Computed values

- B₁₄As₃P₁₁ [#156]: r2SCAN+rVV10 theoretical band gap 0.80 eV
- HfGe₂O₆ [#162]: G0W0 with spin-orbit coupling theoretical band gap 6.44 eV
- LiNaSiB₃ [#186]: HSE06 theoretical band gap 1.95 eV
- AlGeTe [#166]: HSE06 theoretical band gap 1.08 eV
- SrO2 [C2/c]: HSE06 theoretical band gap 5.15 eV
- NiZnF₆ [#148]: HSE06 theoretical band gap 3.72 eV
- Mg₈Cu₁₆GeSi₈Se₂₃S₈ [#8]: r2SCANh theoretical band gap 1.14 eV
- Co2MnFeS4 [I-4]: HSE06 theoretical band gap 2.28 eV
- VCuTl₂Se₄ [#13]: DD-r2SCANH with spin-orbit coupling theoretical band gap 1.28 eV
- Zn11SnTe8Se4 [P1]: DD-r2SCANH with spin-orbit coupling theoretical band gap 1.42 eV
- Ni₈OSe₁₅ [#1]: HSE06 theoretical band gap 1.18 eV
- BaCs₃SiAsS₃ [#1]: HSE06+D3 theoretical band gap 2.54 eV
- Sc₃B₅O₁₂ [#53]: r²SCAN theoretical band gap 4.58 eV
- Al₉Mg₂LiSb₈Te₄ [#23]: HSE06 theoretical band gap 1.85 eV
- Ga₁₂Ir₁₂Ge₁₆H [#166], spin-restricted: r²SCAN theoretical band gap 0.00 eV
- CdAl2SiP4 [Cmc21]: HSE06 theoretical band gap 1.76 eV
- WNaS₄ [#3]: HSE06 theoretical band gap 2.24 eV
- lanthanum yttrium sulfide (LaYS₃) [#73]: HSE06 theoretical band gap 3.18 eV; vs measured: LaYS3 (P21/m): band gap 2.0 eV (at an unstated temperature)
- HfSrTeO₆ [#149]: PBE0 theoretical band gap 5.45 eV
- Al₅LiSb₅I [#31]: HSEsol theoretical band gap 1.72 eV
- In₈AsP₇ [#216]: HSE06 with spin-orbit coupling theoretical band gap 1.22 eV
- ZnCd₄Te₅ [#82]: DD-r2SCANH with spin-orbit coupling theoretical band gap 1.69 eV; vs measured: ZnCd4Te5 (alloy, F-43m): band gap 1.57 eV (300 K, optical transmission cut-on)
- AgLaSe [#194]: r²SCAN theoretical band gap 0.00 eV
- VCuO₄ [#74]: r2SCAN+U+rVV10 theoretical band gap 0.57 eV